Computed values

Within r²SCAN, Li₂PdSb [F4̄3m] (on the lattice of Li2PdAl) is found to have a calculated band gap of 0.00 eV.
Within GGA-PBE, ordered Ga₀.₅Al₀.₅N [R3m] (+1.6% biaxial strain in the (0001) plane, other dimensions held) is found to have a calculated band gap of 2.61 eV.
Within r²SCAN, PbTiS₃ [P4mm] is found to have a calculated band gap of 0.45 eV.
When PbFCl (P4/nmm) is measured, the optical gap is 4.59 eV (single crystal, transmission edge). Within HSE06@PBE, matlockite (PbFCl) [P4/nmm] is found to have a calculated band gap of 4.43 eV.